Simulation summary

SCAN+rVV10 run on monoclinic SnZr4S10 (space group C2/m, no. 12) finished: calculated electronic band gap = 0.96 eV
r2SCAN-L run on 9R Li (space group R-3m) finished: cell volume per atom = 19.5 A^3/atom; vs measured: volume 21.06 Å³/atom (20 K, diffraction)
OFR2 run on orthorhombic Cr5Ta3 (space group Cmmm, no. 65), uniaxial strain ∥ [010]: -1.5% finished: density of states N(E) averaged over approximately E_F ± 0.2 eV = 0.697 states/eV per atom, strain energy per atom = 1.797 meV per atom, uniaxial normal stress (compression negative) = -2.759 GPa
DFT (PBEsol) run on tetragonal CoSr2SbO6 (space group I4/m, no. 87), with the lattice vectors of Sr2CoBiO6 finished: nearest-neighbor distance averaged over all atoms = 2.124 Å, average Sb-site bond length (6 nearest neighbors) = 2.008 Å
PBE0 run on Cd2LuSbO6 (space group C2/m), on the lattice of Ca2LuSbO6 finished: calculated electronic band gap = 3.68 eV
hybrid DFT (HSE06) run on rhombohedral YbRbSe2 (space group R-3m, no. 166) (remark: 4f levels left out) finished: calculated electronic band gap = 2.78 eV
PET-OMAD-S (machine-learned potential) run on orthorhombic NbHf3CN2 (space group Imm2, no. 44), uniaxial strain ∥ [001]: -0.5% finished: strain energy per atom = 0.351 meV per atom, uniaxial normal stress (compression negative) = -1.811 GPa
HSE12 run on W2Mn4GeSi (space group P4/mmm) finished: cell volume per atom = 12.1 A^3/atom
GW (G0W0@r2SCAN) run on monoclinic Si2H12B2N2 (space group P2_1/c, no. 14) finished: calculated electronic band gap = 6.79 eV
DFT (r2SCAN) run on orthorhombic Ni5CoSi6 (space group Pmm2, no. 25) finished: density of states N(E) averaged over approximately E_F ± 0.4 eV = 0.257 states/eV per atom
r2SCAN+D3(BJ) run on monoclinic C12H12O4 (space group C2/m, no. 12), P = 4.5 GPa finished: longest H–neighbour distance in the first coordination sphere = 1.085 Å, ΔV/V = -15.25 %
DFT (r2SCAN) run on tetragonal PbAlZn4Y4 (space group P4/m, no. 83) finished: unit cell dimension a = 7.062 Å, c = 4.489 Å, crystal density = 6.314 g cm⁻³, nearest-neighbor distance averaged over all atoms = 2.761 Å, shortest Zn–neighbor distance in the first coordination shell = 2.484 Å, longest Zn–neighbour distance in the first coordination sphere = 3.169 Å
Stillinger-Weber (force field) run on monoclinic Zn2HgTe3 (space group Cc, no. 9) finished: bulk modulus B_0 = 49 GPa
DFT (PBEsol) run on monoclinic NaO2I (space group C2/c, no. 15) finished: calculated electronic band gap = 0.73 eV
PET-MAD-S 1.6 (machine-learned potential) run on SnNb2O6 (space group C2/c), -3.6% uniaxial strain along [100], other dimensions held finished: strain energy per atom = 9.534 meV per atom, uniaxial normal stress (compression negative) = -6.612 GPa
DFT (PBEsol) run on tetragonal Al4NiCo2Ru (space group P4/mmm, no. 123) (remark: without LO-TO splitting) finished: highest Γ-point phonon frequency = 415 1/cm
RS-DDH run on monoclinic TeSO4 (space group C2/c, no. 15), P = 8 GPa finished: calculated electronic band gap = 4.42 eV
DFT (PBEsol) run on hexagonal Al3CoPt2Hf3 (space group P-62m, no. 189) finished: cell volume per atom = 16.4 A^3/atom
DFT (r2SCAN) run on orthorhombic CuCo3 (space group Pmmn, no. 59) (remark: doubtful: it includes the strain energy of another functional's geometry) finished: formation enthalpy = 0.08 eV atom⁻¹
PBEsol+DMFT run on L10 NiFe, uniaxial strain ∥ [001]: +2.4% finished: calculated electronic band gap = 0.00 eV
PET-OMat-S (machine-learned potential) run on rhombohedral Ga4B3N7 (space group R3m, no. 160) (remark: without LO-TO splitting) finished: highest Γ-point phonon frequency = 1175 1/cm
DFT (PBEsol) run on tetragonal VTi4Ge3 (space group I4/mcm, no. 140), uniaxial strain ∥ [110]: +1.2% finished: density of states N(E) averaged over approximately E_F ± 0.4 eV = 0.884 states/eV per atom, strain energy per atom = 1.835 meV per atom, uniaxial normal stress (compression negative) = 3.343 GPa
vdW-DF3-opt2 run on WPt5 (space group Amm2) (remark: doubtful: it includes the strain energy of another functional's geometry) finished: formation enthalpy = -0.15 eV atom⁻¹
r2SCAN-L run on Mn2SSe2 (space group R-3m) (remark: doubtful: it includes the strain energy of another functional's geometry) finished: formation enthalpy = -0.64 eV atom⁻¹